First-principles data

Zr2ScPt3Pd3In3 (Imm2) by MACE-MPA-0 (machine-learned potential) => formation energy from the elements -0.8 eV/atom
aluminium monoselenide (R3̄m) by rev-vdW-DF2 => formation energy from the elements -0.8 eV/atom
Sr₂TiNbO₆ (I4/m) by GGA-PBEsol (remark: without LO-TO splitting) => maximum zone-center phonon frequency (no LO-TO splitting) 782 cm-1
BNT (Pmm2) by RS-DDH => calculated band gap 4.9 eV; vs measured: NaBiTi2O6 (alloy, R3c): band gap 3.26 eV (diffuse reflectance)
CdSb₂ (I4₁22), -1.5% biaxial strain in the (110) plane by GGA-PBEsol => lowest zone-centre optic mode frequency (negative when imaginary) 29.79 cm-1
N₂H₈AtCl (F4̄3m), at 3 GPa by HSE => calculated min. direct gap 5.121 eV
Cu₂CoCrO₄ (C2/m), +2.4% biaxial strain in the (001) plane by GGA-PBEsol => maximum first-shell O–neighbour separation r_max 1.978 angstrom, perpendicular strain ε⊥ along the (001) normal -1.406 %
rutile SnO2 (P42/mnm) by GGA-PBEsol (remark: doubtful) => low-frequency dielectric constant 12; vs measured: static permittivity 12.5
Au₃AgZn₄ (R3̄m), +3.38% shear strain between [0001] and [11-20] by r2SCAN+D3(BJ)-ATM+SOC => density of states within about 0.2 eV of the Fermi energy 0.232 states/eV per atom
Hg₂SSe (Pmc2₁) by r²SCAN => ρ 7.656 g/cm³, average distance from each atom to its closest neighbor 2.595 angstrom, a-axis lattice constant 4.277 angstrom, b-axis lattice constant 7.417 angstrom, lattice constant c 7.004 angstrom, average nearest-neighbor distance at the 4-coordinate Hg site 2.624 angstrom
CuTa₂Sb₃ (P4̄m2), on the lattice of CuZr2Sb3 by PET-OMat-S (machine-learned potential) (remark: without LO-TO splitting) => maximum zone-center phonon frequency (no LO-TO splitting) 152 cm-1
Hf₃Te₂ (I4/mmm) by rVV10 (remark: without LO-TO splitting) => maximum zone-center phonon frequency (no LO-TO splitting) 163 cm-1
PNO (Cc), +2% biaxial strain in the (001) plane by DFT-LDA => atomic volume 12 Å^3/atom
2H-stannic sulfide, +2.25% shear strain between [1-100] and [0001] by r2SCAN+D3(BJ) (remark: doubtful: two programs disagree under rev-vdW-DF2) => c-axis lattice thermal conductivity at 300 K 2.127 W/m-K; vs measured: SnS2 (P-3m1): thermal conductivity 3.45 W/(m K) (nanostructure, 16 nm, in the basal plane, 295 K, microfabricated thermoelectric measurement platform)
Ca₂HfVN₄ (P2/m) by MACE-MPA-0 (machine-learned potential) => atomic volume 12 Å^3/atom
Cs₅K₃S₂Se₂ (Cm) by HSE => calculated min. direct gap 2.871 eV